Ba-Ag-Sn compound BaAg2Sn3 [No. 191]
functional: HSEsol
D(E) averaged from about 0.2 eV below to about 0.2 eV above EF: 0.299 states/eV per atom
VRH shear modulus G: 22.00 GPa
VRH Young's modulus: 58.49 GPa
elastic constant C11: 93.76 GPa
elastic constant C12: 36.19 GPa
elastic constant C13: 35.17 GPa

yttrium scandium indium selenide YSc2In3Se6 [No. 12]
functional: WC
remark: doubtful: the gap is so narrow that the bands may be inverted
directionally averaged hole effective mass (harmonic mean): 0.196 m_e

Heusler Pd2SnY, P = 7.5 GPa
functional: DFT-HSE06
volume per atom: 18 Å³ per atom
measured: Pd2SnY (Fm-3m) at ambient pressure: volume 18.96 Å³/atom (diffraction)

Zr-Pd compound Zr8Pd [No. 139], fixed Ta8Pd cell
functional: DFT-PBEsol
D(E) averaged from about 0.2 eV below to about 0.2 eV above EF: 1.268 states/eV per atom

CoNiAgIr [Pmm2], +1% uniaxial strain along [010]
functional: vdW-DF-cx
total magnetic moment per atom: 0.7 μB per atom

iodyl fluoride [No. 9], +2% biaxial strain parallel to (010)
functional: r2SCAN+D3(BJ)
remark: doubtful: it relaxed to a cell whose proportions differ from the given one's by over 8%
volume per atom: 16 Å³ per atom

α-vanadium pentoxide
functional: optB88-vdW
volume per atom: 13 Å³ per atom
measured: volume 12.65 Å³/atom (diffraction)

Ta-Ni compound TaNi5 [No. 65], fixed VNi5 cell
functional: DFT-PBEsol
⟨dNN⟩: 2.429 angstrom
mean distance d_avg of the 12 nearest atoms from the Ta site: 2.482 angstrom

SrBi2In2O7 [R32]
functional: DFT-r2SCAN
directionally averaged hole effective mass (harmonic mean): 2.613 m_e

ordered Sr0.5Ca0.5O [No. 166]
functional: GW (G₀W₀@r2SCAN)
calculated minimum direct band gap: 5.715 eV

HfZr2Pd [P4/mmm]
functional: PBEsol+DMFT
calculated electronic band gap: 0.0 eV

calcium scandium niobium oxide Ca2ScNbO6 [No. 225]
functional: DFT-r2SCAN
volume per atom: 13 Å³ per atom

ferroelectric lithium tantalate, P = 15 GPa
functional: DFT-r2SCAN
relative volume variation: -8.819 %

ordered Mo0.5W0.5Ge2 [No. 65]
functional: DFT-PBEsol
volume per atom: 15 Å³ per atom

Ag-In-Sn-Bi compound Ag3InSnBi [No. 146]
functional: DFT-r2SCAN
remark: doubtful
D(E) averaged from about 0.2 eV below to about 0.2 eV above EF: 0.283 states/eV per atom

CGe4Si5 [No. 160], -2% axial strain in the [0001] direction
functional: DFT-r2SCAN
volume per atom: 19 Å³ per atom

ZrIn2Ga [I4/mmm]
functional: DFT-PBEsol
Debye temperature ΘD from the average sound velocity: 340.5 K

D022 MoNi3 [I4/mmm]
functional: SevenNet-0 (machine-learned potential)
remark: without LO-TO splitting
ω_max(Γ): 239 1/cm

hexagonal germanium dioxide, +3% biaxial strain parallel to (0001)
functional: SG4
static εr: 6
measured: unstrained GeO2 (phase not stated): static permittivity 7.44 (in the basal plane, 298 K, infrared)

AgCu5 [Cmmm]
functional: DFT-PBEsol
E_form: 0.1 eV atom⁻¹

Co2Ni2AsP [Imma]
functional: MACE-MPA-0 (machine-learned potential)
volume per atom: 12 Å³ per atom

6H-silicon carbide
functional: LC-ωPBE
calculated electronic band gap: 7.8 eV
measured: band gap 2.86 eV (α (mainly 6H), 298 K)

Ag-Au-Sn compound AgAuSn2 [No. 123]
functional: DFT-HSE06
remark: without LO-TO splitting
ω_max(Γ): 99 1/cm

CGe3Si3Ta [No. 160]
functional: DFT-HSE06
volume per atom: 19 Å³ per atom